DFT results

- ZnWO4 (space group P2/c): r²SCAN cell length a 4.680 angstrom, b lattice parameter 5.731 angstrom, lattice parameter c 4.936 angstrom, density ρ 7.859 g/cm^3, ⟨d$_{NN}$⟩ 1.878 angstrom, interaxial angle β in the conventional cell 90.59 deg; vs expt.: a = 4.698, b = 5.722, c = 4.928 Å (powder XRD, on the paper's own axes), density 7.872 g/cm³ (sanmartinite, X-ray density)
- tiemannite (HgSe): GGA-PBEsol cell length a 6.146 angstrom, ⟨d$_{NN}$⟩ 2.661 angstrom, average nearest-neighbor distance around Se (CN = 4) 2.661 angstrom; vs expt.: a = 6.085 Å (zincblende, 293 K)
- Co$_{2}$ZrSi$_{2}$ (space group #139), at a pressure of 10 GPa: GGA-PBEsol cell length a 3.647 angstrom, lattice parameter c 9.448 angstrom, density ρ 7.009 g/cm^3, ⟨d$_{NN}$⟩ 2.317 angstrom, d$_{min}$(Co–first shell) 2.191 angstrom, longest Co–X distance (X = first-shell neighbor) 2.191 angstrom
- cristobalite-type BAsO$_{4}$: r²SCAN cell length a 4.495 angstrom, lattice parameter c 6.824 angstrom, density ρ 3.606 g/cm^3, ⟨d$_{NN}$⟩ 1.508 angstrom, d$_{min}$(B–first shell) 1.471 angstrom, longest B–X distance (X = first-shell neighbor) 1.471 angstrom; vs expt.: a = 4.467, c = 6.79 Å (tetragonal), density 3.64 g/cm³
- ordered Hf$_{0.5}$Zr$_{0.5}$C (space group #141): GGA-PBEsol cell length a 4.638 angstrom, lattice parameter c 9.276 angstrom, density ρ 9.779 g/cm^3, ⟨d$_{NN}$⟩ 2.309 angstrom
- rutile MgF$_{2}$ (space group #136): GGA-PBEsol cell length a 4.637 angstrom, lattice parameter c 3.063 angstrom, density ρ 3.142 g/cm^3, ⟨d$_{NN}$⟩ 1.989 angstrom, d$_{min}$(Mg–first shell) 1.989 angstrom, longest Mg–X distance (X = first-shell neighbor) 2.002 angstrom; vs expt.: a = 4.623, c = 3.052 Å (tetragonal, 298 K), density 3.1 g/cm³ (sellaite)
- NaFeAs (space group #129): GGA-PBEsol cell length a 3.867 angstrom, lattice parameter c 6.845 angstrom, density ρ 4.987 g/cm^3, ⟨d$_{NN}$⟩ 2.526 angstrom; vs expt.: a = 3.947 Å (tetragonal 111-type)
- HfZr$_{2}$CN$_{2}$ (space group #156): GGA-PBEsol cell length a 3.237 angstrom, lattice parameter c 7.919 angstrom, density ρ 9.266 g/cm^3, ⟨d$_{NN}$⟩ 2.274 angstrom
- tetragonal LiInO$_{2}$: GGA-PBEsol cell length a 4.327 angstrom, lattice parameter c 9.253 angstrom, density ρ 5.896 g/cm^3, ⟨d$_{NN}$⟩ 2.168 angstrom; vs expt.: a = 4.312, c = 9.342 Å (single crystal, diffraction)
- CdCl2-type CdBr$_{2}$, +2.4% biaxial strain parallel to (0001): rev-vdW-DF2 cell length a 4.104 angstrom, lattice parameter c 18.46 angstrom, density ρ 5.036 g/cm^3, ⟨d$_{NN}$⟩ 2.822 angstrom, d$_{min}$(Cd–first shell) 2.822 angstrom, longest Cd–X distance (X = first-shell neighbor) 2.822 angstrom; vs expt.: unstrained CdBr2 (R-3m): a = 3.95 Å, density 5.19 g/cm³ (298 K)
- ordered Si$_{0.5}$Ge$_{0.25}$Sn$_{0.25}$ (space group #115): GGA-PBEsol cell length a 4.075 angstrom, lattice parameter c 5.789 angstrom, density ρ 4.276 g/cm^3, ⟨d$_{NN}$⟩ 2.469 angstrom, d$_{min}$(Ge–first shell) 2.438 angstrom, longest Ge–X distance (X = first-shell neighbor) 2.438 angstrom
- alpha-AlF3 (space group R-3c): GGA-PBEsol cell length a 4.973 angstrom, lattice parameter c 12.52 angstrom, density ρ 3.120 g/cm^3, ⟨d$_{NN}$⟩ 1.810 angstrom; vs expt.: a = 4.925, c = 12.448 Å (VF3 type), density 3.1 g/cm³ (trigonal)
- ordered In$_{0.5}$Al$_{0.5}$N (space group #160), -1.5% biaxial strain parallel to (0001): GGA-PBEsol cell length a 3.251 angstrom, lattice parameter c 16.54 angstrom, density ρ 5.588 g/cm^3, ⟨d$_{NN}$⟩ 1.942 angstrom, d$_{min}$(N–first shell) 1.859 angstrom, longest N–X distance (X = first-shell neighbor) 2.169 angstrom
- MAX-phase Ti$_{2}$CGe, at a pressure of 9 GPa: GGA-PBEsol cell length a 3.002 angstrom, lattice parameter c 12.69 angstrom, density ρ 6.045 g/cm^3, ⟨d$_{NN}$⟩ 2.226 angstrom, d$_{min}$(Ge–first shell) 2.665 angstrom, longest Ge–X distance (X = first-shell neighbor) 3.002 angstrom; vs expt.: Ti2CGe (P63/mmc) at ambient pressure: a = 3.078, c = 12.934 Å (298 K), density 5.68 g/cm³ (theoretical density from lattice parameters)
- Nowotny–Juza LiMgAs, at a pressure of 20 GPa: GGA-PBEsol cell length a 5.672 angstrom, density ρ 3.864 g/cm^3, ⟨d$_{NN}$⟩ 2.456 angstrom, d$_{min}$(As–first shell) 2.456 angstrom, longest As–X distance (X = first-shell neighbor) 2.456 angstrom, ΔV/V -22.04 %; vs expt.: LiMgAs (F-43m) at ambient pressure: a = 6.19 Å (experimental value quoted from Pearson's Handbook)
- CsAu (space group Pm-3m): GGA-PBEsol cell length a 4.150 angstrom, density ρ 7.664 g/cm^3, ⟨d$_{NN}$⟩ 3.594 angstrom, d$_{min}$(Au–first shell) 3.594 angstrom, longest Au–X distance (X = first-shell neighbor) 3.594 angstrom; vs expt.: a = 4.262 Å (diffraction), density 7.065 g/cm³ (CsCl type)